First-principles data

At the DFT-r2SCAN level, YPdF$_7$ (space group P2$_1$/c) shows a r2SCAN band gap without spin-orbit coupling of 2.36 eV.
According to DFT-r2SCAN, Rb$_2$TiCl$_2$F$_4$ (space group C2/m) has a r2SCAN band gap without spin-orbit coupling of 3.71 eV.
According to DFT-r2SCAN, Rb$_2$Ag$_2$MgBr$_6$ (space group C2/m) has a r2SCAN band gap without spin-orbit coupling of 2.58 eV.
At the DFT-r2SCAN level, β-K2SO4-type cesium tetrachlorozincate shows a r2SCAN band gap without spin-orbit coupling of 5.42 eV.
According to DFT-r2SCAN, K2ThI6 (space group #162) has a r2SCAN band gap without spin-orbit coupling of 3.57 eV.
According to DFT-r2SCAN, MgZn$_2$TeO$_6$ (space group C2/c) has a r2SCAN band gap without spin-orbit coupling of 2.42 eV.
According to DFT-r2SCAN, bismuth metaphosphate (space group C222$_1$) has a r2SCAN band gap without spin-orbit coupling of 5.50 eV.
At the DFT-r2SCAN level, C$_8$H$_8$OS$_2$ (space group P2$_1$) shows a r2SCAN band gap without spin-orbit coupling of 3.70 eV.
According to DFT-r2SCAN, C$_{15}$H$_{11}$NOS$_2$ (space group P-1) has a r2SCAN band gap without spin-orbit coupling of 2.34 eV.
At the DFT-r2SCAN level, C$_9$H$_7$Cl$_2$NO (space group P-1) shows a r2SCAN band gap without spin-orbit coupling of 1.99 eV.
At the DFT-r2SCAN level, NaCa$_2$NpO$_6$ (space group R3) shows a r2SCAN band gap without spin-orbit coupling of 1.53 eV.
At the DFT-r2SCAN level, Rb$_2$CeTe$_3$O$_{12}$ (space group R-3m) shows a r2SCAN band gap without spin-orbit coupling of 2.13 eV.
At the DFT-r2SCAN level, LaNI (space group C2/m) shows a r2SCAN band gap without spin-orbit coupling of 0.83 eV.
According to DFT-r2SCAN, BaBi(BF$_4$)F$_6$ (space group Pnma) has a r2SCAN band gap without spin-orbit coupling of 3.45 eV.
At the DFT-r2SCAN level, Y5O4(TeO3)2Br3 (space group C2/m) shows a r2SCAN band gap without spin-orbit coupling of 3.83 eV.
According to DFT-r2SCAN, NaSrScF$_6$ (space group P-31c) has a r2SCAN band gap without spin-orbit coupling of 7.91 eV.
At the DFT-r2SCAN level, β-lithium orthotantalate shows a r2SCAN band gap without spin-orbit coupling of 5.15 eV. As measured, Li3TaO4 (C2/c) has a smallest direct gap of 4.85 eV (diffuse reflectance).
At the DFT-r2SCAN level, Cu$_2$MgIn$_2$S$_5$ (space group Cm) shows a r2SCAN band gap without spin-orbit coupling of 0.42 eV.
At the DFT-r2SCAN level, SrCaCu$_2$As$_2$ (space group P-3m1) shows a r2SCAN band gap without spin-orbit coupling of 0.12 eV.
According to DFT-r2SCAN, Cs$_3$LaCl$_6$ (space group C2/c) has a r2SCAN band gap without spin-orbit coupling of 5.16 eV.
According to DFT-r2SCAN, bismuth oxyselenide (space group I4/mmm) has a r2SCAN band gap without spin-orbit coupling of 0.84 eV.
According to DFT-r2SCAN, Cs2Th(AsO4)2 (space group I41/amd) has a r2SCAN band gap without spin-orbit coupling of 4.36 eV.
At the DFT-r2SCAN level, SrMgSF$_2$ (space group P4mm) shows a r2SCAN band gap without spin-orbit coupling of 3.96 eV.
According to DFT-r2SCAN, Rb$_5$BrCl$_4$ (space group C2/m) has a r2SCAN band gap without spin-orbit coupling of 5.25 eV.
At the DFT-r2SCAN level, CsTl$_2$In$_3$Br$_6$ (space group C2/m) shows a r2SCAN band gap without spin-orbit coupling of 2.24 eV.
According to DFT-r2SCAN, Sr$_6$Sn$_2$NF (space group Fm-3m) has a r2SCAN band gap without spin-orbit coupling of 0.19 eV.
According to DFT-r2SCAN, KMoO$_2$F$_3$ (space group Imma) has a r2SCAN band gap without spin-orbit coupling of 3.92 eV.
At the DFT-r2SCAN level, PaI$_4$F (space group I4/m) shows a r2SCAN band gap without spin-orbit coupling of 1.35 eV.
At the DFT-r2SCAN level, lead tetraborate (space group Pmn2$_1$) shows a r2SCAN band gap without spin-orbit coupling of 4.80 eV.
At the DFT-r2SCAN level, C12H28O4P2S4 (space group P-1) shows a r2SCAN band gap without spin-orbit coupling of 3.29 eV.
At the DFT-r2SCAN level, LaSnF5 (space group C2/c) shows a r2SCAN band gap without spin-orbit coupling of 4.41 eV.
According to DFT-r2SCAN, Cs$_2$CuBrCl$_6$ (space group I4/mmm) has a r2SCAN band gap without spin-orbit coupling of 0.75 eV.